tetragonal AuTi2 (I4/mmm) by SCAN -> theoretical energy gap 0.00 eV
trigonal Sn6STe5 (P-3m1), (10-10) biaxial strain, ε = -4.5% by N12 -> theoretical energy gap 0.00 eV
monoclinic SnZnPbMgTe4 (P2/m) by HSE06 -> theoretical energy gap 0.00 eV
alpha-PbO2-type GeO2 (Pbcn), (001) biaxial strain, ε = +0.75% by HSE06 -> theoretical energy gap 3.91 eV; vs observed: unstrained GeO2 (rutile, P42/mnm): band gap 4.6 eV (single crystal, spectroscopic ellipsometry)
La2Pt (I4/mcm), on the lattice of La2Ni by HSEsol -> theoretical energy gap 0.00 eV
Ag2AlGaSe2Te2 (C2) by HSE06 -> theoretical energy gap 1.68 eV
Ca3BPO3 (P63/mmc) by HSE06 -> theoretical energy gap 3.30 eV
rhombohedral V3WZr2 (R-3m), lattice fixed to that of Zr2WMo3 by HSE06 -> theoretical energy gap 0.00 eV
alpha-VBiPbO5, at a pressure of 7.5 GPa by HSE06 -> theoretical energy gap 3.65 eV
rhombohedral Zn4CdS3Te2 (R3m), ε_biax = +1.5% in the (11-20) plane, all other strains zero by vdW-DF-C09 -> theoretical energy gap 0.31 eV
orthorhombic GeTe2 (Fdd2), (001) biaxial strain, ε = +1.5% by GLLB-SC -> theoretical energy gap 1.47 eV; vs observed: GeTe2 (phase not stated): optical gap 0.84 eV (film, annealed at 60 °C, partly crystallised, Tauc plot)
tetragonal In5YMg2O2 (I4/mmm) by r²SCAN+rVV10 -> theoretical energy gap 0.00 eV
NbBSe (R-3m), +0.75% uniaxial strain along [1-100] by HSE06+D3(BJ) -> theoretical energy gap 0.00 eV
monoclinic Ag3ScAs2O8 (C2/m), [010] axis strained uniaxially by +3% by B3PW91 -> theoretical energy gap 2.92 eV
trigonal Be2CaAs2 (P-3m1) by HSEsol -> theoretical energy gap 1.24 eV
2H-SiC (P6_3mc), [1-100] axis strained uniaxially by -0.8% by B1WC -> theoretical energy gap 3.10 eV; vs observed: unstrained SiC (2H, P63mc): band gap 3.3 eV (298 K, indirect, approximate)
orthorhombic YSF (Pnma) by LDA -> theoretical energy gap 2.94 eV
tetragonal InAgAu2 (P4/mmm) by HSE12s -> theoretical energy gap 0.00 eV
rhombohedral SrTe (R3m) by PBE0 -> theoretical energy gap 3.23 eV; vs observed: SrTe (Fm-3m): smallest direct gap 3.6 eV (optical spectroscopy)
Sn2PtS3Se3 (P3m1), +2.4% uniaxial strain along [0001], other dimensions held by r²SCAN+D3(BJ) -> theoretical energy gap 0.55 eV
monoclinic Hf3Ba3Sb5P (Cm) by optPBE-vdW -> theoretical energy gap 0.00 eV
tetragonal Co8Pd (I4/mmm), (001) biaxial strain, ε = +1% by HSE06 (remark: doubtful: it relaxed to a cell whose proportions differ from the given one's by over 8%) -> theoretical energy gap 0.00 eV
hexagonal AlCd2 (P-62m), lattice fixed to that of Ag2Al by HISS -> theoretical energy gap 0.00 eV
Cs2PoBr6 (Fm-3m) by HSE06 -> theoretical energy gap 3.29 eV
tetragonal SnCdNa2Te4 (I-4) by LDA -> theoretical energy gap 1.02 eV
tetragonal PtCaSiGe2 (I4mm), (110) biaxial strain, ε = +1.2% by WC -> theoretical energy gap 0.00 eV
hexagonal NiNbB (P-62m) by HISS -> theoretical energy gap 0.00 eV
BeCdZn2S4 (R3m), +3% biaxial strain in the (0001) plane by DSH -> theoretical energy gap 3.51 eV
orthorhombic Al2GaInN4 (Pmm2) by DD-r²SCANH -> theoretical energy gap 3.55 eV
orthorhombic GaAl4N5 (Immm) by HISS -> theoretical energy gap 5.29 eV
AuIn3Sb2Te2 (P-4m2) by optB88-vdW -> theoretical energy gap 0.00 eV
CdSiF6 (R-3), -1% biaxial strain in the (10-10) plane by HSE06 -> theoretical energy gap 7.48 eV